Formula	Space group	Case	Functional	Remark	Result	lab value
NbRu	P4/mmm, No. 123	3 GPa	LAK	-	volume per atom 16 Å^3/atom	NbRu (P4/mmm) at ambient pressure: volume = 15.88 Å³/atom (diffraction)
In₂BPSb₂	C2/m, No. 12	-	PET-MAD-S 1.6 (machine-learned potential)	-	lowest zone-center optical phonon frequency (negative if imaginary) -59.28 cm⁻¹	-
Ge₂Y₂Te₅	P3̄m1, No. 164	biaxially strained by -1.5% in the (0001) plane	LDA	-	strain energy 3.632 meV per atom; mean in-plane stress (negative in compression) -1.345 GPa	-
Li₄CuCoO₄	P2/m, No. 10	biaxially strained by -1% in the (001) plane	PBE	-	largest Co–ligand distance in the first coordination shell 1.889 angstrom; strain component in the direction normal to (001) 0.737 %	-
Si₃H	-	nanosheet, in-plane strain: +1%, biaxial	BLYP	-	electron affinity (EA) 3.5 eV	-
β-Si₃N₄	-	[112̄0] axis strained uniaxially by +3%	PBE	-	c-axis length 2.918 angstrom; ρ 3.085 g/cm^3; ⟨d_NN⟩ 1.750 angstrom; minimum first-shell coordination distance d_min of Si 1.745 angstrom; largest Si–ligand distance in the first coordination shell 1.767 angstrom; average strain perpendicular to the loading direction -0.788 %	unstrained Si3N4 (β (hP14), P63/m): a = 7.608, c = 2.911 Å; unstrained Si3N4 (β, P63/m): density = 3.1 g/cm³ (ceramic, hot-pressed)
Mo₂RhPt	Pmm2, No. 25	biaxially strained by -0.8% in the (100) plane	PBEsol	-	volume per atom 15 Å^3/atom	-
Cu₂ZnTiS₄	I4̄, No. 82	-	PBE0	-	theoretical bandgap energy 2.5 eV	-
CuIn₅S₄Se₄	Cmm2, No. 35	-	r2SCAN	-	largest In–ligand distance in the first coordination shell 2.658 angstrom	-
Ta₂PSbS₂	Cm, No. 8	-	PBE	-	lattice constant a 8.855 angstrom; b 3.300 angstrom; c-axis length 8.096 angstrom; ρ 8.194 g/cm^3; ⟨d_NN⟩ 2.517 angstrom; conventional-cell β 97.57 deg	-
CsPb₂Cl₅	I4/mcm, No. 140	3 GPa	PBEsol	-	lattice constant a 7.857 angstrom; c-axis length 13.48 angstrom; ρ 5.785 g/cm^3; ⟨d_NN⟩ 2.872 angstrom	CsPb2Cl5 (I4/mcm) at ambient pressure: a = 8.107, c = 14.698 Å (223 K, diffraction)
Pb₂CO₂	I4̄m2, No. 119	-	PBE+D3(BJ)	doubtful: the cell is unstable against strain in DFT	elastic constant C11 147.8 GPa; elastic constant C12 50.74 GPa; elastic constant C13 40.53 GPa; elastic constant C33 95.51 GPa; elastic constant C44 -381.3 GPa	-